Compound, Space group, System, observed, Theory, Remark, Result
SnS, Pnma, -1.5% biaxial strain in the (100) plane, -, GGA-PBEsol, -, maximum distance from S to its first-shell neighbors 2.674 Å; strain component in the direction normal to (100) 0.937 %
GeSi4C5, R3m, in the SnSi4C5 lattice, -, GGA-PBE, -, m_h* (harmonic average over directions) 0.555 m₀
Sn2NiPd, P21/m, -, -, DFT-LDA, doubtful: it includes the strain energy of another functional's geometry, ΔE_f -0.41 eV per atom
Ti2Ni, Fm-3m, -, -, RPBE, -, minimum optical phonon frequency ω_min at the Γ point (imaginary modes negative) 216.2 cm-1
defect stannite zinc indium selenide, -, -, "ZnIn2Se4 (I-42m): band gap = 1.82 eV (film, 293 K, optical absorption)", GGA-PBEsol, -, calculated band gap E_g 0.74 eV
GeSc2Se2Te2, -, two-dimensional (2D) nanosheet, -, rVV10, -, mean 2D Young's modulus 84.62 N/m
tripotassium arsenide, Fm-3m, "+2% biaxial strain parallel to (110), zero out-of-plane strain", -, DFT-LDA, -, calculated smallest direct gap 0.657 eV
Ti2SrSi2, P-3m1, -, -, optB86b-vdW, -, magnetic moment per atom 0.33 μB/atom
AlGa3Sb4, Amm2, 1.5 GPa, -, GLLB-SC, -, m_e* 0.04 m₀
MnCdSe2, Pm, (100) plane strained biaxially by +2%, -, r²SCAN, -, "m_h* (harmonic average over directions) 0.417 m₀; maximum site-projected spin moment 4.402 μ_B; E_strained − E_unstrained 5.616 meV atom⁻¹; average in-plane normal stress (+ tensile, − compressive) 1.627 GPa"
Ti2ZrHfSe8, C222, (010) plane strained biaxially by -0.75%, -, r²SCAN, -, average volume per atom 24.8 Å³ per atom
NbSnS2Se2, P3m1, -, -, TPSS, doubtful: it includes the strain energy of another functional's geometry, ΔE_f -0.50 eV per atom
m-hafnium(IV) oxide, -, -, "formation enthalpy = -1113 kJ/mol (monoclinic, 298 K)", PW91, doubtful: it includes the strain energy of another functional's geometry, ΔE_f -3.64 eV per atom
YNiC2, Amm2, -, -, r²SCAN, -, average volume per atom 12.1 Å³ per atom
half-Heusler CoTiAs, -, 2.5 GPa, -, GGA-PBEsol, without LO-TO splitting, highest phonon wavenumber at q = 0 (without LO–TO splitting) 302 cm-1
Ru3AgPt, R3m, -, -, GGA-PBE, -, mass per unit volume 13.51 g cm⁻³; mean nearest-neighbour distance 2.663 Å; unit-cell parameter a 2.742 Å; cell length c 34.33 Å; mean distance between the ruthenium site and the 12 closest atoms 2.745 Å